Simulation summary

Pt6HfGe4 (P-6m2); PBEsol; mean atomic volume 16 Å³ per atom
CrVO4-type InVO4, +3% equibiaxial strain in (001); HSE06; mean atomic volume 14 Å³ per atom [measured: unstrained InVO4 (Cmcm): volume 13.53 Å³/atom (diffraction)]
Cs2CuAuCl2Br4 (I4/mmm), under uniaxial strain of -3% in the [100] direction; r2SCAN; mean atomic volume 31 Å³ per atom
Fe3Sn (P6_3/mmc), under uniaxial strain of +1% in the [1-100] direction; PET-OMat-S (machine-learned potential); mean atomic volume 14 Å³ per atom [measured: unstrained Fe3Sn (P63/mmc): volume 13.98 Å³/atom (diffraction)]